Simulation summary

With PET-MAD-S 1.6+D3(BJ) (machine-learned potential), we obtain for InSbS2Se (No. 11) a volume per atom of 25.9 A^3/atom.
With PBEsol, we obtain for Sr4IrAu (P4/mmm) a volume per atom of 32.7 A^3/atom.
With HSE06, we obtain for Sr5TaSb3O15 (No. 156) a volume per atom of 13.3 A^3/atom.
Calculations on CuInTe2 (No. 31) with PBEsol yield a volume per atom of 29.7 A^3/atom. Measurements on CuInTe2 (I-42d) find a volume of 29.33 Å³/atom (diffraction).
Calculations on Cr8BC3 (No. 89) with r²SCAN yield a volume per atom of 8.9 A^3/atom.
With PBEsol, we obtain for Al2Ga4AsP5 (No. 1) a volume per atom of 20.6 A^3/atom.
With r²SCAN, we obtain for Ca4PbTe5 (No. 139) a volume per atom of 33.1 A^3/atom.
Calculations on Sr2CaAs2O8 (No. 166) with r²SCAN yield a volume per atom of 13.6 A^3/atom.
With r2SCAN+rVV10, we obtain for BaIrNiAs2 (No. 119) a volume per atom of 20.5 A^3/atom.
Calculations on Hf2S3Se (Pm) with rVV10 yield a volume per atom of 23.6 A^3/atom.
Calculations on Cs4AuBr3 (No. 65) with PBEsol yield a volume per atom of 46.1 A^3/atom.
Calculations on rocksalt ZnO with rigid-ion Morse (force field) yield a volume per atom of 9.1 A^3/atom. Measurements on ZnO (P63mc) find a volume of 11.80 Å³/atom (diffraction).
Calculations on Y5PdIn4 (No. 123) with r²SCAN yield a volume per atom of 25.5 A^3/atom.
With r²SCAN, we obtain for Ca2ScCu9 (No. 12) a volume per atom of 15.2 A^3/atom.
Calculations on Cs2IrOCl5 (No. 63) with HSE06 yield a volume per atom of 30.1 A^3/atom.
With EAM (force field), we obtain for Mg6PtAg2 (No. 164) a volume per atom of 20.1 A^3/atom.
Calculations on Au2ZnAl2 (No. 59) with r2SCAN+D3(BJ) yield a volume per atom of 16.9 A^3/atom.
Calculations on Ru3Co2Rh3 (No. 25) with MACE-MPA-0 (machine-learned potential) yield a volume per atom of 13.3 A^3/atom.
With SevenNet-l3i5 (machine-learned potential), we obtain for V6Ga2C (No. 139) (remark: doubtful: it relaxed to a cell whose proportions differ from the given one's by over 8%) a volume per atom of 13.0 A^3/atom.
Calculations on KScSe2 (No. 166) with r2SCAN+rVV10 yield a volume per atom of 25.7 A^3/atom.
With rVV10, we obtain for Mo2SeTe3 (No. 10) a volume per atom of 25.3 A^3/atom.
Calculations on Sc9Bi3CN2 (No. 164) with PBEsol yield a volume per atom of 17.9 A^3/atom.
With r²SCAN, we obtain for Ga6PSb3As2 (C2) a volume per atom of 25.2 A^3/atom.
With MACE-MPA-0 (machine-learned potential), we obtain for Ca2Pt2In (C2/c) a volume per atom of 23.2 A^3/atom.
Calculations on Ca2V2O7 (No. 12) with HSE06 yield a volume per atom of 14.8 A^3/atom.
With PBEsol, we obtain for Ca2Pd2Sn3Ge (No. 8) a volume per atom of 21.6 A^3/atom.
With r²SCAN, we obtain for Pd4Ge (No. 65) a volume per atom of 15.8 A^3/atom.
Calculations on Rh2Cu2Zn3 (No. 166) with r²SCAN yield a volume per atom of 12.9 A^3/atom.
Calculations on Co2PtNi4 (No. 44) with EAM (force field) yield a volume per atom of 11.4 A^3/atom.
Calculations on CsKS (P4/nmm) with r²SCAN yield a volume per atom of 36.0 A^3/atom.
With PBEsol, we obtain for ScTa5Nb3 (No. 44) a volume per atom of 18.1 A^3/atom.
With PBEsol, we obtain for Ag3InGa3 (No. 194) a volume per atom of 19.1 A^3/atom.